DFT results

Sr2(CN2)F2 (P-3m1, #164)
functional: hybrid DFT (HSE06)
calculated band gap: 5.05 eV

CuBe2InS4 (I-42m, #121)
functional: DFT (r2SCAN)
remark: no self-trapped carrier was found
hole self-trapping energy: 0.00 eV

HfTaGe (Pnma, #62)
functional: r2SCAN+rVV10
density: 13.35 g/cm³
energy above competing phases: -49 meV/atom
cohesive energy: 7.03 eV/atom
states at Fermi level: 0.44 per eV per atom

Ti3Zn3C (Fd-3m), (331) surface
functional: DFT (r2SCAN)
surface energy: 2.23 J/m²

Sc3ZnN (Pm-3m, #221)
functional: DFT (r2SCAN)
elongation of the equilibrium shape: 1
flatness of the equilibrium shape: 1
share of the equilibrium shape on its main form of face: 55 %
mean surface energy of the equilibrium shape: 1.584 J/m²
formation energy of a 5 nm particle: -0.880 eV per atom
sphericity of the equilibrium shape: 0.92

UVC2 (Pnma, #62), (103) face
functional: DFT (r2SCAN)
surface energy: 2.51 J/m²

cesium graphite (P6/mmm, #191)
functional: DFT (r2SCAN)
shear modulus: 68 GPa
Young's modulus: 167 GPa

GdSi2 (P6/mmm)
functional: DFT (r2SCAN)
formation energy: -0.57 eV per atom

MnP-type iridium monosilicide, temperature: 1600
functional: PET-MAD
difference between the largest and the smallest expansion along the cell's axes, from 300 K to 1600 K, in dynamics under a universal potential: 3.8 10⁻⁶/K

ScGaO3 (R3c, #161)
functional: DFT (r2SCAN)
volume: 10.6 Å³ per atom

Ca3In2O6 (Pmc21, #26)
functional: HSEsol
calculated least direct gap: 3.94 eV
density: 5.22 g/cm³
energy above competing phases: 30 meV/atom

KZn(CO3)F (P-6c2, #188)
functional: r2SCAN+rVV10
volume: 12.7 Å³ per atom
experimental value: volume 13.02 Å³/atom (293 K, diffraction)